DFT results

Calculations on monoclinic Ga4Al3N5P2 (Cm, monoclinic) with hybrid DFT (HSE06) yield a directionally averaged hole effective mass (harmonic mean) of 0.370 m₀.
With DFT (r2SCAN), we obtain for tetragonal Cu2Si (P4/nmm, tetragonal) (at the lattice parameters of Ni2Si) a calculated electronic band gap of 0.00 eV.
With PET-OMAD-S (machine-learned potential), we obtain for MgBe3P2N6 (P1) a V/N of 8.5 Å^3/atom.
With DFT-PBEsol, we obtain for orthorhombic Ga2InAsSb2 (Imm2, orthorhombic) a Debye temperature from elastic wave velocities of 246.6 K.
Calculations on orthorhombic Cu2HgSnS2Se2 (Fmm2, orthorhombic) with DFT-PBEsol yield a polycrystalline shear modulus in the Voigt-Reuss-Hill approximation of 22.48 GPa, a Hill Young's modulus EH of 60.75 GPa, a polycrystalline Poisson's ratio ν (Hill average) of 0.351, a polycrystalline longitudinal sound velocity of 3.981 km/s, a polycrystalline shear wave velocity of 1.906 km/s and a Debye temperature from elastic wave velocities of 226.3 K.
With TASK, we obtain for Li2Mg2SbAs (P4mm) a directionally averaged hole effective mass (harmonic mean) of 0.448 m₀.
With PET-OMat-S (machine-learned potential), we obtain for monoclinic Sn4S2SeTe (C2/m, monoclinic) an incompressibility of 50 GPa.
With SevenNet-0+D3(BJ) (machine-learned potential), we obtain for scheelite scandium vanadate a V/N of 10.6 Å^3/atom. As measured, ScVO4 (I41/amd) has a volume of 11.72 Å³/atom (diffraction).